Calculated properties

Crystal  Symmetry  Case  experiment  Functional  Remark  Result
GeSi5  P3m1, #156  +2.25% equibiaxial strain in (0001)  -  DFT (LDA)  -  E(ε) − E(0) 13.17 meV/atom; avg. in-plane stress (+ = tension) 4.513 GPa
tetragonal BaO2  -  [100] axis strained uniaxially by +1%  -  optB88-vdW  -  hole effective mass (harmonic mean over directions) 3.022 m₀; E(ε) − E(0) 0.546 meV/atom; uniaxial normal stress (compression negative) 1.007 GPa
AuGaSSe  Cm, #8  -  -  DFT (LDA)  -  Fermi-surface average of v_F 2.999 10⁵ m/s
MoSi  P2_13, #198  -1.2% equibiaxial strain in (110)  -  SevenNet-0 (machine-learned potential)  -  E(ε) − E(0) 2.330 meV/atom; avg. in-plane stress (+ = tension) -2.082 GPa
Co2NF  P-4m2  -  -  PET-MAD-S 1.6 (machine-learned potential)  -  elastic stiffness c44 61.90 GPa; ν_VRH 0.338
wurtzite AlN  P63mc  -  AlN (F-43m): highest zone-centre phonon = 646 cm⁻¹ (film, infrared spectroscopic ellipsometry)  PET-MAD-S 1.6 (machine-learned potential)  without LO-TO splitting  highest Γ-point phonon frequency 732 cm-1
PtPdNi2Si4  Pm  -  -  MACE-MPA-0 (machine-learned potential)  -  mean atomic volume 13.6 Å³ per atom
ZnTiBi2  P3m1, #156  (0001) biaxial strain, ε_∥ = +2.4%, ε_⊥ = 0  -  DFT (PBE)  -  mean NN distance 2.776 Å; minimum distance from Zn to its nearest neighbors 2.785 Å; maximum first-shell Zn–neighbour separation r_max 3.032 Å